formula; symmetry; system; functional; remark; result; experimental value
Al2Si2AsP; Cm, No. 8; -; AM05; -; volume 21.3 Å³ per atom; -
Li3Ba; Pmmm, No. 47; using the BaMg3 cell parameters; DFT-HSE06; -; theoretical energy gap 0.00 eV; -
Rh2MoTi3; P4/mmm, No. 123; -; DFT-r2SCAN; -; enthalpy of formation -0.65 eV/atom; -
Mg2SiO4 (dimagnesium silicate); Cmc2_1, No. 36; +1.2% (001) biaxial strain; DFT-PBEsol; -; volume 8.9 Å³ per atom; unstrained Mg2SiO4 (Pnma): volume = 10.34 Å³/atom (296 K, diffraction)
PtNbTa; Fmmm, No. 69; -; SevenNet-l3i5 (machine-learned potential); doubtful: it relaxed to a cell whose proportions differ from the given one's by over 8%; lowest zone-center optical phonon frequency (negative if imaginary) 21.86 cm⁻¹; -
Al3YN4; R3m, No. 160; -; DFT-HSE06; -; theoretical energy gap 3.74 eV; -
L10 FeNi; P4/mmm, No. 123; +1.5% (110) biaxial strain; LAK; doubtful; avg. Fermi velocity vF 4.563 10⁵ m/s; -
Pt3YB; P4mm, No. 99; -; PET-OMAD-S (machine-learned potential); -; lowest zone-center optical phonon frequency (negative if imaginary) 83.41 cm⁻¹; -
HInS2; R3m, No. 160; -; DFT-HSE06; -; "ρ_calc 3.514 g/cm^3; mean nearest-neighbour (NN) spacing 1.920 Å; a-axis length 3.889 Å; c lattice constant 19.47 Å"; -
Mo6PtRh; Pm-3; -; DFT-PBEsol; -; lowest zone-center optical phonon frequency (negative if imaginary) 102.8 cm⁻¹; -
PbIn2CaBr6; R3, No. 146; +3% strain along [0001], no Poisson relaxation; SevenNet-0 (machine-learned potential); -; "strain energy 1.440 meV/atom; uniaxial tensile stress (negative in compression) 0.391 GPa"; -
Sn4BN3; Pm-3m; -; AM05; without LO-TO splitting; highest optical phonon frequency at Γ 530 cm⁻¹; -